Calculated properties

With MACE-MPA-0+D3(BJ) (machine-learned potential), we obtain for monoclinic MgCdZnO3 (P2_1) (ε_biax = +3% in the (001) plane) a mean atomic volume of 13 Å3/atom. With PBEsol, we obtain for Ruddlesden-Popper Ba2ZrO4 a G_Hill of 60.13 GPa, a Hill Young's modulus EH of 154.1 GPa, a stiffness matrix element C11 of 232.2 GPa, a stiffness matrix element C12 of 56.87 GPa and a stiffness matrix element C13 of 69.51 GPa. Calculations on BaSrHf2O6 (P4/mmm) with PBE yield an electron effective mass m* of 0.49 m_0. With HSE06@PBE, we obtain for BaMgTe2O7 (Ama2) (-3% uniaxial strain along [100]) a computed minimum direct band gap of 3.885 eV. With PBEsol, we obtain for cubic SnC7 (P-43m) a stiffness matrix element C44 of 223.6 GPa, a Poisson's ratio (Voigt–Reuss–Hill average) of 0.208, an empirical-model Hv of 31.11 GPa, a polycrystalline longitudinal elastic wave velocity vl of 10.28 km s⁻¹, a shear sound speed (polycrystalline) of 6.242 km s⁻¹ and a θD from the mean sound velocity of 1028 K. Calculations on tetragonal ordered Ge0.5Si2.5N4 (I-4) (ε_biax = +3% in the (001) plane) with PBEsol yield a unit-cell parameter a of 6.697 Å, a unit-cell edge length c of 6.336 Å, a mass per unit volume of 3.800 g/cc, an average nearest-neighbour interatomic distance of 1.766 Å, a shortest Ge–X distance (X in the first shell) of 1.850 Å and a longest Ge bond length in the first coordination shell of 1.850 Å. With PBE, we obtain for matlockite (PbFCl) (P4/nmm) (ε_biax = +3% in the (001) plane) (remark: without LO-TO splitting) a maximum zone-center phonon frequency (no LO-TO splitting) of 269 1/cm. Calculations on tetragonal Gd2SiMoO8 (I-4) with r2SCAN yield a largest on-site spin moment of 6.753 μ_B. Calculations on VMn2Sn (Fm-3m) with PBE (remark: doubtful) yield a mass per unit volume of 8.488 g/cc, an average nearest-neighbour interatomic distance of 2.609 Å, a unit-cell parameter a of 6.025 Å and a mean distance between the manganese site and the 8 closest atoms of 2.609 Å. With PBE, we obtain for rhombohedral TiMoC2 (R-3m) an electronic DOS in a window of about ±0.2 eV centered on the Fermi energy of 0.338 states/eV per atom and a mean magnitude of the group velocity on the Fermi surface of 5.211 10⁵ m/s. Calculations on trigonal Se (P3_221) (ε_biax = -2.4% in the (10-10) plane) with PBE+D3 yield a strain energy per atom of 5.458 meV atom⁻¹ and a mean in-plane stress (negative in compression) of -1.407 GPa. In the lab, unstrained SiC (P3m1) shows a volume of 10.33 Å³/atom (diffraction). With Tersoff (force field), we obtain for 21R-SiC (ε_biax = +0.8% in the (0001) plane) a mean atomic volume of 11 Å3/atom. With PBE, we obtain for tetragonal Fe2CoNi (P4/mmm) (-0.75% strain applied along the [100] axis) a magnetization M of 1.8 μ_B/atom. Calculations on cubic Na2S (Fm-3m) with rSCAN yield a computed bandgap energy of 3.1 eV. Calculations on monoclinic ordered Sn0.25Si0.75O2 (C2/m) with PBEsol yield a mean atomic volume of 9 Å3/atom. With r2SCAN, we obtain for monoclinic Hf2ZrTiSi4 (Pm) (ε_biax = +4.5% in the (001) plane) a longest Ti bond length in the first coordination shell of 2.867 Å and a lattice strain perpendicular to the (001) planes of -3.403 %. Calculations on hexagonal ZrN (P6_3/mmc) (ε_biax = -3% in the (0001) plane) with PBE yield an electronic DOS in a window of about ±0.2 eV centered on the Fermi energy of 0.294 states/eV per atom. With MACE-MPA-0 (machine-learned potential), we obtain for CrWN2 (Pmm2) (+2% uniaxial strain along [010], other dimensions held) a strain energy per atom of 6.166 meV atom⁻¹ and a uniaxial stress (tension positive) of 10.71 GPa. Calculations on rhombohedral MgAg (R-3m) (ε_biax = -4.5% in the (0001) plane) with PBEsol+SOC yield an electronic DOS in a window of about ±0.2 eV centered on the Fermi energy of 0.307 states/eV per atom. Calculations on trigonal Sn3STe2 (P3m1) (ordered P3m1 structure with 33% unlike-atom pairs) with PET-OMAD-S (machine-learned potential) yield a mean atomic volume of 28 Å3/atom. With r2SCAN, we obtain for orthorhombic ordered AlP0.375As0.625 (Amm2) a directionally averaged hole effective mass (harmonic mean) of 0.332 m_0. With PBEsol, we obtain for tetragonal KNiPS4 (P4_2/mnm) (ε_biax = +2% in the (001) plane) a mean atomic volume of 27 Å3/atom. Calculations on C2GeSi5 (Cm) with PBEsol yield an electronic DOS in a window of about ±0.2 eV centered on the Fermi energy of 0.272 states/eV per atom. Experiment gives ZrTiO4 (alloy, Pbcn) a band gap of 3.65 eV (diffuse reflectance at room temperature). Calculations on ZrTiO4 (I41/amd) with PBE yield a computed minimum direct band gap of 3.359 eV.